Within SevenNet-0 (machine-learned potential), a neutral vacant Si site in Ge3Si in R-3m, rhombohedral (Si-rich environment, 72 atoms per supercell) is found to have a defect formation energy of 1.60 eV. The (110) facet of B2 CoAl in Pm-3m, cubic (film 11.9 angstroms in thickness) was studied in DFT (LDA), where its theoretical band gap equals 0.00 eV. As measured, bulk CoAl (Pm-3m) has a band gap of 0 eV (metallic, no gap). Within DFT (PBE), Sr on the Ba site in Ba2LaCu3O6 in P4/mmm, tetragonal (1 out of 4) (remark: doubtful: it includes the strain energy of another functional's geometry) is found to have a substitution energy of 0.06 eV. The (11-20) surface of Y2Sc2Si3 in P-6m2 (4.7 Å film) was studied in DFT (PBEsol), where its electron affinity equals 3.43 eV. Within DFT (PBEsol), the (100) facet of monoclinic AlNbO4 in C2/m, monoclinic (film 11.6 angstroms in thickness) is found to have a theoretical smallest direct gap of 3.392 eV. Within DFT (PBEsol), the (110) surface of PdNiGeSi in Pmm2 (4.6 Å film) is found to have a work function of 4.78 eV. Within DFT (r2SCAN), AuIn2 in Fm-3m is found to have a theoretical band gap of 0.00 eV. In the lab, it shows a band gap of 0 eV (a metal, no gap). The (110) facet of 3C-SiC in F-43m, cubic (H-terminated 9.3 Å slab) was studied in DFT (LDA) (remark: doubtful: it includes the strain energy of another functional's geometry), where its surface energy relative to the bulk and H2 molecules equals -0.189 J/m². Within hybrid DFT (HSE06), a freestanding sheet of BiSbSeTe2 in R3m, rhombohedral (3 monolayers) (remark: doubtful) is found to have an electron affinity of 4.38 eV. Within DFT (LDA), Cd2ZnSTe2 in Cm, monoclinic (remark: doubtful: it includes the strain energy of another functional's geometry) is found to have an energy of formation of -0.43 eV per atom. Lu2GeSiO7 in Cm, monoclinic was studied in mBJ, where its theoretical band gap equals 6.71 eV. ScTiAl2O6 in R3 was studied in optB86b-vdW (remark: doubtful), where its density of states within about 0.4 eV of the Fermi level equals 0.352 states/eV per atom and its spin polarisation near the Fermi level equals 96.79 %. Cs2CdHgBr6 in P-3m1, trigonal was studied in DFT (PBEsol) (remark: doubtful: the cell and its end members may not have kept one structure), where its energy of mixing from CsCdBr3 and CsHgBr3 in the P63/mmc structure equals 0.095 meV/atom. KCuBi2O6 in R32 was studied in DFT (r2SCAN), where its largest spin moment on one atom equals 0.247 μB. A neutral P-on-As antisite defect (next to 1 Al and 3 Ga) in Ga3AlPAs3 in R3m, rhombohedral (32 atoms per supercell, pure elements as reference) was studied in PET-MAD-S 1.6 (machine-learned potential), where its defect formation energy equals -0.14 eV. A neutral vacant O site (6-fold site) in Sr2RuNbO6 in I4/m, tetragonal (30 atoms per supercell, pure elements as reference) was studied in DFT (r2SCAN) (remark: doubtful: it includes the strain energy of another functional's geometry), where its defect formation energy equals 5.12 eV.